{"formula": "titanium orthosilicate (TiSiO4)", "sg": "C2", "case": "+0.5% biaxial strain parallel to (001)", "xc": "rigid-ion Morse (force field)", "ΔE vs. the undeformed cell [meV/atom]": 0.599, "mean in-plane normal stress in the tension-positive convention [GPa]": 0.968}
{"formula": "HgPb4SeTe4", "sg": "R3m", "xc": "PET-OMat-S (machine-learned potential)", "atomic volume [Å³ per atom]": 33.4}
{"formula": "AuGaRe2", "sg": "P4/mmm", "xc": "PET-OMat-S (machine-learned potential)", "atomic volume [Å³ per atom]": 15.3}
{"formula": "B2 CoFe", "sg": "Pm-3m", "measured": "volume = 11.66 Å³/atom (diffraction)", "xc": "GGA-PBE", "atomic volume [Å³ per atom]": 11.5}